| compound | symmetry | system | theory | remark | result | experimental value |
|---|---|---|---|---|---|---|
| bcc Bi | - | - | LAK | - | density of states within about 0.2 eV of the Fermi energy 0.610 states/eV per atom; Fermi-surface average of vF 14.25 10⁵ m/s | - |
| W3MoSe8 | P-6m2 | - | HSE06@PBE | - | computed band-gap energy 1.34 eV | - |
| TaNb2CN2 | P3m1, No. 156 | - | LAK | - | formation enthalpy -0.95 eV/atom | - |
| ordered Cd0.5Zn0.5S0.5Se0.5 | P3m1, No. 156 | uniaxial [0001] strain of -1.6% | r2SCAN meta-GGA | - | lowest ω_opt(Γ) (< 0 if imaginary) 44.43 cm⁻¹ | - |
| Sb2SSeTe | R3m, No. 160 | -2.25% isotropic strain within the (0001) plane | PBE+D3(BJ) | - | average volume per atom 26.3 A^3/atom | - |
| HgNCl | P21/c, No. 14 | pressurized to 4 GPa | PET-OMAD-S (machine-learned potential) | - | average volume per atom 21.2 A^3/atom | - |
| ordered Sc0.25Ga0.5Al0.25N | P-42m, No. 111 | pressurized to 12 GPa | HSE06 hybrid DFT | - | computed minimum direct band gap 4.682 eV | - |
| sellaite (MgF2) | - | - | GGA-PBEsol | - | calculated density 3.166 g/cm³; avg. NN distance rNN 1.984 Å; unit cell dimension a 4.625 Å; length of lattice vector c 3.055 Å; ⟨d⟩ from the Mg site to its 6 NNs 1.993 Å | density 3.15 g/cm³ (sellaite, given as specific gravity), a = 4.64, c = 3.06 Å (rutile) |
| H4MgO2BrCl | Cm, No. 8 | - | GGA-PBE | doubtful | harmonic average of the effective mass of holes over crystal directions 1.578 mₑ | - |
| SnSe | - | two-dimensional structure | HSE06@PBE | - | electron affinity 3.26 eV | - |
| TiTaW | Imma | -3.6% uniaxial strain along [001] | GGA-PBEsol | - | computed band-gap energy 0.00 eV | - |
| ordered Si0.5Ge0.5 | R-3m, No. 166 | uniaxial [11-20] strain of +1% | PET-OMat-S (machine-learned potential) | without LO-TO splitting | top zone-centre optical mode 458 cm⁻¹ | Si0.5Ge0.5 (diamond-type random alloy, Fd-3m): highest zone-centre phonon 490 cm⁻¹ (film, 300 K, Raman scattering) |
| GaNbC2 | R3m, No. 160 | - | GGA-PBE | - | formation enthalpy 0.30 eV/atom | - |
| MoSeTe | P63mc, No. 186 | +1.5% isotropic strain within the (0001) plane | rev-vdW-DF2 | - | perpendicular strain ε⊥ along the (0001) normal -0.689 % | - |
| ordered Si0.25Ge0.75O2 | Immm, No. 71 | -3% isotropic strain within the (001) plane | PET-OMat-S (machine-learned potential) | - | total energy per atom referenced to zero strain 37.04 meV/atom; average of the two in-plane principal stresses (tension taken as positive) -22.66 GPa | - |
| Ga2Al2N3As | Cm, No. 8 | - | GGA-PBE | - | unit cell dimension a 12.50 Å; lattice parameter b 3.380 Å; length of lattice vector c 5.893 Å; calculated density 4.663 g/cm³; avg. NN distance rNN 2.013 Å; angle between the a and c axes of the conventional cell 117.4 deg | - |